Calculated properties

We ran PBEsol+D3(BJ) on AgCd2GaS4 in Pmn21 (-3.6% uniaxial strain along [001]) and found that its CBM effective mass is 0.14 m₀. When SrPb5Te6 in C2/m is calculated with DFT-PBEsol, the CBM effective mass is 0.15 m₀. When AlGa3O6 in R3 (+2% biaxial strain in the (0001) plane) is calculated with GLLB-SC, the CBM effective mass is 0.31 m₀. We ran DFT (LDA) on AlGa3N4 in Amm2 (on the lattice of AlIn3N4) and found that its CBM effective mass is 0.10 m₀. We ran r2SCAN+D3(BJ) on C10H12O8 in P-1 (remark: doubtful) and found that its CBM effective mass is 5.69 m₀. When UBi2O6 in P-3m1 (+1% biaxial strain in the (0001) plane) is calculated with DFT (r2SCAN), the CBM effective mass is 3.63 m₀. We ran r2SCAN+D3(BJ) on ordered Ga0.25Al0.75P0.5Sb0.5 in Amm2 (-2% uniaxial strain along [001]) and found that its CBM effective mass is 0.21 m₀. When CH3GeNO in Pnma is calculated with DFT (LDA), the CBM effective mass is 1.09 m₀. We ran DFT-PBEsol on monoclinic Ga2S3 in Cc (+2.25% shear strain between [001] and [010]) and found that its CBM effective mass is 0.22 m₀. We ran DFT-PBEsol on AgAlS2 in P3m1 (+1.5% shear strain between [1-100] and [0001]) (remark: doubtful) and found that its CBM effective mass is 0.37 m₀. When CaGaAlSe3Te in P1 is calculated with DFT-PBEsol, the CBM effective mass is 0.30 m₀. Measurements on InGaP2 (alloy, F-43m) find an electron mass of 0.092 m_e (film, optically detected cyclotron resonance). When InGaP2 in P3m1 (+1.5% biaxial strain in the (0001) plane) is calculated with DFT-PBEsol, the CBM effective mass is 0.16 m₀.